We ran HSE06 on K<sub>5</sub>AuP<sub>2</sub> (P6<sub>3</sub>/mmc, no. 194) and found that its theoretical minimum vertical gap between the valence and conduction bands is 1.29 eV.
When HgSbS2Br (C2/m) is calculated with HSE06+D3, the theoretical minimum vertical gap between the valence and conduction bands is 2.10 eV and the mass density is 6.41 g/cc.
We ran HSE06 on BaCO<sub>3</sub> (R3m, no. 160) and found that its theoretical minimum vertical gap between the valence and conduction bands is 6.60 eV.
We ran HSE06 on LaAgSe<sub>2</sub> (P2<sub>1</sub>/c, no. 14) and found that its theoretical minimum vertical gap between the valence and conduction bands is 1.81 eV.
When NaSbF<sub>6</sub> (R-3, no. 148) is calculated with HSE06, the theoretical minimum vertical gap between the valence and conduction bands is 7.81 eV.
We ran HSE06 on Rb<sub>2</sub>Be<sub>2</sub>Si<sub>2</sub>O<sub>7</sub> (Pnn2, no. 34) and found that its theoretical minimum vertical gap between the valence and conduction bands is 6.23 eV.
We ran HSE06 on LiGe<sub>2</sub>N<sub>3</sub> (Cmc2<sub>1</sub>, no. 36) and found that its theoretical minimum vertical gap between the valence and conduction bands is 4.41 eV. In experiments on LiGe2N3 (Cmc21), the band gap is 3.9 eV (powder, diffuse reflectance).
We ran HSE06 on Mg<sub>2</sub>TaN<sub>3</sub> (Cc, no. 9) and found that its theoretical minimum vertical gap between the valence and conduction bands is 2.56 eV and its theoretical band gap in the presence of spin-orbit coupling is 2.18 eV.
When beta-KBiSe<sub>2</sub> is calculated with HSE06, the theoretical minimum vertical gap between the valence and conduction bands is 2.11 eV. In experiments on KBiSe2 (alloy, Fm-3m), the band gap is 0.84 eV (diffuse reflectance).
We ran HSE06 on GaSnSbO<sub>6</sub> (P312, no. 149) and found that its theoretical minimum vertical gap between the valence and conduction bands is 2.89 eV, its mass density is 6.78 g/cc and its formation energy ΔE<sub>cp</sub> relative to the most competing phases is 153 meV/atom.
When K4NaAlS4 (I222) is calculated with HSE06, the theoretical minimum vertical gap between the valence and conduction bands is 3.95 eV, the mass density is 1.95 g/cc and the formation energy ΔE<sub>cp</sub> relative to the most competing phases is 1 meV/atom.
When Li<sub>2</sub>Zn<sub>3</sub>Mo<sub>4</sub>N<sub>8</sub> (R-3m, no. 166) is calculated with GGA-PBEsol, the theoretical minimum vertical gap between the valence and conduction bands is 1.54 eV.